First-principles data

- ZnCa2NSb (P21/m, monoclinic): MACE-MPA-0 (machine-learned potential) compression modulus 51 GPa
- TaNbW4Mo2 (P-4m2): SevenNet-l3i5 (machine-learned potential) compression modulus 272 GPa
- AlLa4SbSeS (P-1, triclinic): MACE-MPA-0 (machine-learned potential) compression modulus 56 GPa
- AuMgO2 (Cmmm, orthorhombic): SevenNet-0 (machine-learned potential) compression modulus 125 GPa
- La4YCu5 (P4/mmm): GGA-PBEsol compression modulus 63 GPa
- V9Te5Se3 (P1, triclinic): MACE-MPA-0 (machine-learned potential) compression modulus 52 GPa
- AlZn5Ag4 (P4/mmm, tetragonal): GGA-PBEsol compression modulus 106 GPa
- Al2PtBa (R3m, rhombohedral): SevenNet-0 (machine-learned potential) compression modulus 60 GPa
- Ag7Pd5 (C2/m, monoclinic): EAM (force field) compression modulus 129 GPa
- Y6SiS5 (C2/m, monoclinic): PET-OMat-S (machine-learned potential) compression modulus 84 GPa
- Zr2TeSe3 (Cm, monoclinic): GGA-PBEsol compression modulus 82 GPa
- CoIrLaO6 (P312, trigonal): GGA-PBEsol compression modulus 152 GPa
- TlKI2 (C2/m, monoclinic): r2SCAN meta-GGA compression modulus 14 GPa
- tetragonal TiSnO3 (P4mm, tetragonal): PET-MAD-S 1.6+D3(BJ) (machine-learned potential) compression modulus 63 GPa [experiment: TiSnO3 (R-3): bulk modulus 23 GPa (synchrotron powder diffraction in a diamond anvil cell to 19 GPa)]
- GaInSc2O6 (R-3, rhombohedral): GGA-PBEsol compression modulus 146 GPa
- MoW3C4 (P-6m2, hexagonal): GGA-PBEsol compression modulus 400 GPa
- ZrTi3V2C6 (C2/m): MACE-MPA-0 (machine-learned potential) compression modulus 268 GPa
- Sc2Rh4Zn2B (I4/mmm): HISS compression modulus 168 GPa
- Sc4AsTe3Se (Cm, monoclinic): GGA-PBEsol compression modulus 57 GPa
- TiZr2C2 (C2/m, monoclinic): GGA-PBEsol compression modulus 177 GPa
- Sc2MnRh3 (P-3m1): r2SCAN meta-GGA compression modulus 157 GPa
- BaLaPSe (R3m): GGA-PBEsol compression modulus 55 GPa
- In2Ni4PrLa (C2/m, monoclinic): MACE-MPA-0 (machine-learned potential) compression modulus 71 GPa
- Zn3Cu2Sc2 (C2/m, monoclinic): PET-OMat-S (machine-learned potential) compression modulus 89 GPa